Formula	Symmetry	System	Functional	Average volume per atom [Å³ per atom]	measured
wurtzite zinc oxide	P63mc	ε_biax = +2.4% in the (10-10) plane	rigid-ion Morse (force field)	11.8	unstrained ZnO (P63mc): volume = 11.90 Å³/atom (298 K, diffraction)
lead selenide	R3m	-	PBEsol	32.8	PbSe (Fm-3m): volume = 28.67 Å³/atom (298 K, diffraction)